First-principles data

## Bi2 S6 Sr1 (space group P-31m), uniaxially strained by +2% along [1-100], zero transverse strain
SevenNet-l3i5 (machine-learned potential) results
remark: without LO-TO splitting
top zone-centre optical mode: 255 1/cm

## C1 Mn3 Zn1 (space group Pm-3m), under biaxial strain of +2.4% in the (110) plane, other dimensions fixed
DFT-PBEsol results
remark: without LO-TO splitting
top zone-centre optical mode: 716 1/cm

## In4NAs2Bi (space group R3m)
DFT (r2SCAN) results
remark: without LO-TO splitting
top zone-centre optical mode: 512 1/cm

## D022-Mn3Ga (space group I4/mmm), uniaxially strained by -1% along [001]
PET-OMat-S (machine-learned potential) results
remark: without LO-TO splitting
top zone-centre optical mode: 277 1/cm

## Ga1 Y1 (space group Cmcm), lattice fixed to that of YSi
DFT (r2SCAN) results
remark: without LO-TO splitting
top zone-centre optical mode: 234 1/cm

## Hf1 Ni5 (space group Cmmm)
DFT (r2SCAN) results
remark: without LO-TO splitting
top zone-centre optical mode: 266 1/cm

## Cu1 Pd1 Rh1 Ti1 (space group Pmmm)
PET-OMat-S (machine-learned potential) results
remark: without LO-TO splitting
top zone-centre optical mode: 230 1/cm

## Li2O (lithium oxide) (space group Fm-3m), uniaxially strained by +1.5% along [001]
PBEsol+D3(BJ) results
remark: without LO-TO splitting
top zone-centre optical mode: 581 1/cm
experimental value: unstrained Li2O (antifluorite, Fm-3m): highest zone-centre phonon = 520 cm⁻¹ (powder, Raman spectroscopy)

## Cs1 Cu1 F5 (space group Immm)
DFT (r2SCAN) results
remark: without LO-TO splitting
top zone-centre optical mode: 659 1/cm

## S1 Sn1 Te1 (space group P6_3mc), uniaxially strained by +2% along [1-100], zero transverse strain
r2SCAN+D3(BJ) results
remark: without LO-TO splitting
top zone-centre optical mode: 282 1/cm

## La1 Se2 Tl1 (space group R-3m)
DFT (r2SCAN) results
remark: without LO-TO splitting
top zone-centre optical mode: 153 1/cm

## Al1 H1 P1 Rb1 (space group P6_3mc), under biaxial strain of +3% in the (0001) plane, other dimensions fixed
DFT (r2SCAN) results
remark: without LO-TO splitting
top zone-centre optical mode: 1678 1/cm

## ScInN2 (space group I41/amd), at 5 GPa
DFT-PBEsol results
remark: without LO-TO splitting
top zone-centre optical mode: 524 1/cm

## Cu2HgTe2 (space group Pmmn)
PET-OMat-S (machine-learned potential) results
remark: without LO-TO splitting
top zone-centre optical mode: 159 1/cm

## As1 K1 Na1 Rb1 (space group F-43m)
DFT-PBEsol results
remark: without LO-TO splitting
top zone-centre optical mode: 126 1/cm

## Hf1 Na2 O6 Se1 (space group R-3), lattice fixed to that of Na2HfTeO6
DFT (r2SCAN) results
remark: without LO-TO splitting
top zone-centre optical mode: 784 1/cm